* RbCO2F (Pnma, no. 62): r²SCAN volume 17.8 Å³/atom
* holmium chromate (HoCrO4) (I4_1/amd, no. 141): r²SCAN+U volume 12.9 Å³/atom; vs measured: volume 13.21 Å³/atom (diffraction)
* Ti5Ni3 (R-3m, no. 166): r²SCAN+rVV10 volume 14.3 Å³/atom
* LaRhIn (P-62m, no. 189): r²SCAN volume 23.2 Å³/atom
* calcite-type vanadium borate (R-3c, no. 167): HSE06 volume 8.9 Å³/atom; vs measured: volume 8.64 Å³/atom (diffraction)
* LiCaP (Pnma, no. 62): r²SCAN volume 19.0 Å³/atom
* Mn12Ge5 (R32): r²SCAN volume 14.7 Å³/atom
* Ir2InB2 (Cmmm, no. 65): r²SCAN volume 12.3 Å³/atom
* Na2Te2 (P63/mmc): HSE06 volume 32.3 Å³/atom
* ordered Mg0.5Hg0.5O (R-3m, no. 166): r²SCAN volume 13.3 Å³/atom
* Fe5CoGa2 (Pbam, no. 55): r²SCAN volume 12.1 Å³/atom
* LiSrSb (Pnma): HSE06 volume 27.4 Å³/atom; vs measured: volume 27.29 Å³/atom (diffraction)
* GdAuTe2 (P-42_1m, no. 113): r²SCAN volume 29.4 Å³/atom
* PdSbO4 (Cmmm, no. 65): r²SCAN+rVV10 volume 11.5 Å³/atom
* Ag2CdSiTeS3 (Cm): HSE06 volume 24.5 Å³/atom
* MgPd2Sn2 (Pmmn, no. 59): r²SCAN volume 19.7 Å³/atom